Computed values

formula, symmetry, theory, calculated band gap [eV], lab value
C9H8N2S, P4_3, r²SCAN+rVV10, 2.84, -
K2ScPuO6, Fm-3m, DFT-HSE06, 2.90, -
LiCePo2, R-3m, DFT-HSE06, 1.37, -
BN, P-6m2, r²SCAN+rVV10, 4.86, optical gap = 6.04 eV (deep-UV cryogenic micro-photoluminescence of the exciton)
SrPdTeO6, P312, DFT-HSE06, 3.43, -
CsGdMnSe3, Cmcm, DFT-HSE06, 2.95, -
TiPtAuAl, F-43m, DFT-r2SCAN, 0.00, -
CsPdCr2O8, P-3, DFT-HSE06, 1.74, -